First-principles data

We ran r²SCAN on ordered Hg0.2Zn0.7Cd0.1S0.4Se0.6 (#8) and found that its harmonic mean of the directional hole effective masses is 0.339 m_0 and its energy of mixing ΔE_mix (reference states: HgZn4S2Se3 and HgCd4S2Se3, both in space group R3m) is 7.603 meV atom⁻¹.

We ran r2SCAN+D3(BJ)-ATM on ordered Sc0.25In0.5Al0.25N (#160) (remark: doubtful) and found that its harmonic mean of the directional hole effective masses is 0.622 m_0.

In the lab, CoTeMoO6 (P21212) shows an ordered moment of 3.59 μB (for Co, 2 K, powder neutron diffraction). We ran r2SCAN+rVV10 on CoTeMoO6 (P21212) (remark: not the ground state) and found that its harmonic mean of the directional hole effective masses is 5.899 m_0 and its largest local magnetic moment (spin contribution) is 2.646 μ_B.

When In3GaBP2As3 (#5) is calculated with r²SCAN, the harmonic mean of the directional hole effective masses is 0.137 m_0 and the energy of mixing ΔE_mix (reference states: In3Ga2P2As3 and In3B2P2As3, both in space group Imm2) is -13.16 meV atom⁻¹.

When ordered Cd0.8Zn0.2Se0.8S0.2 (#1) is calculated with PBEsol, the harmonic mean of the directional hole effective masses is 0.176 m_0 and the energy of mixing ΔE_mix (reference states: Cd4ZnS5 and Cd4ZnSe5, both in space group I-4) is 1.957 meV atom⁻¹.

When Pb2SnMgTeS3 (#2) is calculated with PBEsol (remark: doubtful: the gap is so narrow that the bands may be inverted), the harmonic mean of the directional hole effective masses is 0.206 m_0.

When ordered Cd0.6Zn0.4Te (#119) is calculated with r2SCAN+D3(BJ)-ATM, the harmonic mean of the directional hole effective masses is 0.220 m_0.

When ordered SnSe0.625S0.375 (#1) is calculated with rev-vdW-DF2, the harmonic mean of the directional hole effective masses is 0.228 m_0 and the energy of mixing ΔE_mix (reference states: SnS and SnSe, both in space group Cmc21) is 5.628 meV atom⁻¹.

When a 2D form of ZrTeS4 (#10) (1 layer) is calculated with HISS+SOC (remark: doubtful), the harmonic mean of the directional hole effective masses is 0.316 m_0.

We ran r2SCAN+D3(BJ) on stannite Ag2CdGeSe4 (#121) and found that its harmonic mean of the directional hole effective masses is 0.150 m_0.

When MoWVReTe8 (Cm) is calculated with rev-vdW-DF2, the harmonic mean of the directional hole effective masses is 1.923 m_0 and the energy of mixing ΔE_mix (reference states: Mo2VReTe8 and W2VReTe8, both in space group Imm2) is -0.674 meV atom⁻¹.

When a 2D form of ZrSnSe4 (#36) (1 layer) is calculated with r2SCAN+D3(BJ), the harmonic mean of the directional hole effective masses is 0.478 m_0.